First-principles data

Formula	Symmetry	System	Theory	Remark	Result	measured
orthorhombic GeSe	-	sheet, 3 layers	DFT (LDA)	-	conduction band minimum below the vacuum level 3.93 eV	GeSe (Pnma): electron affinity 4.27 eV (ionisation energy less the band gap)
Cd$_{2}$HgSeTe$_{2}$	P3m1, No. 156	-	DFT-PBEsol	-	softest optical mode frequency at q = 0 (negative if unstable) 21.97 cm^-1	-
orthorhombic PtSi (001) surface	Pnma, No. 62	6.0 Å film	DFT-PBE	-	average nearest-neighbor distance ⟨d$_{NN}$⟩ 2.427 angstrom; separation of the film's two opposite outermost atomic planes 4.915 angstrom; minimum nearest-neighbour distance 2.407 angstrom	-
Ru$_{4}$GeSi	Pmn2$_{1}$, No. 31	-	DFT-PBEsol	-	calculated energy gap 0.00 eV	-
α-Ti$_{2}$O$_{3}$	-	-	DFT-PBEsol	-	volume 10.2 Å³/atom	volume 10.44 Å³/atom (diffraction)
BiYO$_{3}$	P3m1, No. 156	-	HSE06@PBE	-	calculated energy gap 3.54 eV	BiYO3 (defective fluorite-type cubic, Fm-3m): smallest direct gap 3.6 eV (film, spectroscopic ellipsometry and optical transmission)
GeCr$_{2}$SiTe$_{6}$	R3, No. 146	-	MACE-MPA-0+D3(BJ) (machine-learned potential)	-	C$_{44}$ 12.37 GPa	-
TiNbMo$_{2}$ (010) surface	Imm2, No. 44	6.6 Å film	DFT-PBE	doubtful: it includes the strain energy of another functional's geometry	surface formation energy 2.46 J m-2	-